First-principles data

Task: estimate the DFT (r2SCAN) result for LiGa2Al3O8 (P4332).
Answer: shear modulus 117 GPa and Young's modulus 296 GPa

Task: estimate the DFT (r2SCAN) result for VPaSiO7 (P213).
Answer: shear modulus 30 GPa and Young's modulus 81 GPa

Q: What does DFT (r2SCAN) give for V6LuS8 (P2/m)?
A: The shear modulus is 56 GPa and the Young's modulus is 136 GPa.

Q: What does DFT (r2SCAN) give for Cu3PS4 (P-43m)?
A: The shear modulus is 35 GPa and the Young's modulus is 93 GPa.

Q: What does DFT (r2SCAN) give for SnPdK2Se4 (I4/mcm)?
A: The shear modulus is 13 GPa and the Young's modulus is 33 GPa.

Task: estimate the DFT (r2SCAN) result for In3Cd8MgAg4Se15I (Pm).
Answer: shear modulus 13 GPa and Young's modulus 37 GPa

Task: estimate the DFT (r2SCAN) result for TiZrSr2O6 (P21/c).
Answer: shear modulus 87 GPa and Young's modulus 224 GPa

Task: estimate the DFT (r2SCAN) result for ZnMn2B2 (Cmmm).
Answer: shear modulus 122 GPa and Young's modulus 292 GPa

Q: What does DFT (r2SCAN) give for Al2Ni3Ca (P4/nmm)?
A: The shear modulus is 27 GPa and the Young's modulus is 69 GPa.

Task: estimate the DFT (r2SCAN) result for Ga2NiY (Cmcm).
Answer: shear modulus 55 GPa and Young's modulus 140 GPa

Task: estimate the DFT (r2SCAN) result for Pa3LiO8 (I4/mmm).
Answer: shear modulus 77 GPa and Young's modulus 204 GPa

Q: What does DFT (r2SCAN) give for Sc5Ru3 (P4/mmm)?
A: The shear modulus is 48 GPa and the Young's modulus is 123 GPa.

Task: estimate the DFT (r2SCAN) result for SnPt2Ge (Pmmn).
Answer: shear modulus 48 GPa and Young's modulus 131 GPa

Task: estimate the r²SCAN+rVV10 result for SnHg2S4 (I-4).
Answer: shear modulus 16 GPa and Young's modulus 42 GPa

Task: estimate the DFT (r2SCAN) result for Nb5Ge3B (P63/mcm).
Answer: shear modulus 120 GPa and Young's modulus 299 GPa

Q: What does DFT (r2SCAN) give for B-type samaria?
A: The shear modulus is 60 GPa and the Young's modulus is 158 GPa.
Experiment gives Sm2O3 (C2/m) a shear modulus of 54.8 GPa (polycrystal, room-temperature moduli extrapolated linearly to zero porosity) and a Young's modulus of 145 GPa (polycrystal, room-temperature moduli extrapolated linearly to zero porosity).

Task: estimate the DFT (r2SCAN) result for W7Ta (P4/mmm).
Answer: shear modulus 147 GPa and Young's modulus 381 GPa

Task: estimate the DFT (r2SCAN) result for In6PtPd4Ni13N4 (Pmm2).
Answer: shear modulus 61 GPa and Young's modulus 164 GPa

Task: estimate the DFT (r2SCAN) result for GaTaSb (P4/nmm).
Answer: shear modulus 89 GPa and Young's modulus 219 GPa

Task: estimate the DFT (PBEsol) result for Al2Co4Be2O11 (C2/c).
Answer: shear modulus 117 GPa and Young's modulus 296 GPa

Q: What does DFT (r2SCAN) give for TcTiSb (F-43m)?
A: The shear modulus is 26 GPa and the Young's modulus is 74 GPa.

Q: What does DFT (r2SCAN) give for Y4CuZn3 (Im-3m)?
A: The shear modulus is 36 GPa and the Young's modulus is 91 GPa.

Q: What does DFT (PBEsol) give for Al5IrOs3Si (P4mm)?
A: The shear modulus is 115 GPa and the Young's modulus is 294 GPa.

Q: What does r²SCAN+U give for Ga2Fe2Sr5BaO12 (Amm2)?
A: The shear modulus is 57 GPa and the Young's modulus is 148 GPa.